First-principles data

Measurements on ZnS (P63mc) find a band gap of 3.84 eV (6H). With DFT (LDA), we obtain for 6H-ZnS (P63mc) a calculated widest gap near the Fermi level of 2.082 eV and a calculated gap between filled and empty levels of 2.082 eV.
With DSH, we obtain for a neutral Pb-on-Cd antisite in Pb2CdSe3 (P-3m1) (24-atom cell) a calculated widest gap near the Fermi level of 0.414 eV and a calculated gap between filled and empty levels of 0.414 eV.
As measured, undoped Pb3O4 (red lead, P42/mbc) has a band gap of 2.14 eV. Calculations on a Ge(Pb) center (site 2 of 2) in orthorhombic Pb3O4 (lead oxide) (Pbam) (1 out of 12) with DFT-PBEsol yield a calculated widest gap near the Fermi level of 0.914 eV and a calculated gap between filled and empty levels of 0.914 eV.
With DFT (r2SCAN), we obtain for a Pd(V) center (site 3 of 3) in monoclinic BaV3O8 (barium vanadium oxide) (P2_1/m) (1 out of 12) a calculated widest gap near the Fermi level of 0.811 eV and a calculated gap between filled and empty levels of 0.000 eV.
With DFT (r2SCAN), we obtain for a Bi(Cd) center (site 2 of 2) in tetragonal ordered CdGe0.5Si0.5P2 (I-4) (1 out of 10) a calculated widest gap near the Fermi level of 0.788 eV and a calculated gap between filled and empty levels of 0.000 eV.
In the lab, undoped CrLaO3 (Pnma) shows a band gap of 3.21 eV (powder). With DFT (r2SCAN), we obtain for a Co(Cr) center in rhombohedral perovskite CrLaO3 (1 out of 8) a calculated widest gap near the Fermi level of 1.194 eV and a calculated gap between filled and empty levels of 0.294 eV.
With hybrid DFT (HSE06), we obtain for rhombohedral ordered Hg0.5Zn0.5Se0.5Te0.5 (R3m) a calculated widest gap near the Fermi level of 0.604 eV and a calculated gap between filled and empty levels of 0.604 eV.
With hybrid DFT (HSE06), we obtain for a Cd(In)^0 center (6-fold site) in monoclinic Cd3GeIn2O8 (Cm) (28 atoms/cell) a calculated widest gap near the Fermi level of 1.182 eV, a calculated gap between filled and empty levels of 0.162 eV, a net spin moment of the cell of 1 μB and a largest spin moment on one atom of 0.378 μB.
With M06-SX, we obtain for orthorhombic Al3AsBP3 (Pmm2) a calculated widest gap near the Fermi level of 1.406 eV and a calculated gap between filled and empty levels of 1.406 eV.
Experimentally, Fe3Al2Si3 (P-1) has a band gap of 0.18 eV (polycrystal, Arrhenius plot of resistivity). Calculations on triclinic Fe3Al2Si3 (iron aluminum silicide) (P-1) with DD-r2SCANH yield a calculated widest gap near the Fermi level of 0.609 eV and a calculated gap between filled and empty levels of 0.609 eV.
With PBEsol0, we obtain for an As(Sb)^0 center (site 1 of 3) in trigonal ordered In0.5Al0.5As0.25Sb0.75 (P3m1) (32 atoms/cell) a calculated widest gap near the Fermi level of 0.906 eV and a calculated gap between filled and empty levels of 0.906 eV.
With DFT-PBEsol, we obtain for a Va(Rb)^0 center in rhombohedral Cs2CuK2RbSb2 (R-3m) (32 atoms/cell) a calculated widest gap near the Fermi level of 1.069 eV and a calculated gap between filled and empty levels of 0.000 eV.